orthorhombic KScZr2O6 in Imm2, no. 44 by HSE => formation energy -3.24 eV per atom
CuAl2-type Ta2Ni, (001)-plane biaxial strain: +3% by GGA-PBEsol => volume 15.8 Å³ per atom [expt.: unstrained Ta2Ni (I4/mcm): volume = 15.69 Å³/atom (diffraction)]
zinc-blende MgSe in F-43m, -1.2% biaxial strain in the (111) plane by r²SCAN => theoretical smallest direct gap 3.354 eV [expt.: unstrained MgSe (zinc blende, F-43m): band gap = 4.05 eV (300 K)]
orthorhombic Nb4CN3 in Pmm2, no. 25 by GGA-PBEsol => formation energy -1.08 eV per atom
tetragonal ordered AlAs0.4Sb0.6 in I-4m2, no. 119 by r²SCAN-L => mean electron effective mass 0.42 electron masses
orthorhombic LiSi2P3 in Imm2, no. 44 by r²SCAN => lowest optical phonon at the zone centre (negative if imaginary) 103.5 cm⁻¹
hexagonal TaMoRu3Ag3 in P-6m2, no. 187 by HSE (remark: doubtful: it includes the strain energy of another functional's geometry) => formation energy 0.36 eV per atom
orthorhombic niobium disilicide in Cmcm, no. 63 by MACE-MPA-0 (machine-learned potential) => lowest optical phonon at the zone centre (negative if imaginary) 79.70 cm⁻¹
orthorhombic Mg2Zn3S2Te3 in Imm2, no. 44 by r²SCAN => mean electronic relative permittivity 5.982, long-wavelength refractive index (mean over directions) 2.446
orthorhombic ruthenium diboride, (010)-plane biaxial strain: +1% by r²SCAN => density of states within about 0.2 eV of the Fermi level 0.204 states/eV per atom, Drude plasma energy (mean over directions) 3.608 eV, resistivity times mean free path, ρλ (mean over directions) 19.36 10⁻¹⁶ Ω m², energy relative to the unstrained cell 3.510 meV/atom, mean in-plane stress, positive in tension 6.072 GPa
monoclinic YAgSn2S4 in P2/m, no. 10 by r²SCAN => volume 23.1 Å³ per atom
AgBS2 in C2/c, -3% biaxial strain in the (001) plane, other dimensions held by r²SCAN+rVV10 => theoretical band gap 1.74 eV
tetragonal B3N2P in I-4m2, no. 119, +1.5% biaxial strain in (110), no Poisson relaxation by HSE => theoretical band gap 2.22 eV
tetragonal NbZn in P4/mmm, no. 123 by optB88-vdW => resistivity times mean free path, ρλ (in the basal plane) 7.699 10⁻¹⁶ Ω m², resistivity times mean free path, ρλ (along c) 21.44 10⁻¹⁶ Ω m²
Mg2ZnN2 in I4/mmm, at 12 GPa by LC-ωPBE => theoretical smallest direct gap 6.149 eV
cubic SrLaNi4 in F-43m, no. 216 by r²SCAN+rVV10 => density of states within about 0.2 eV of the Fermi level 0.756 states/eV per atom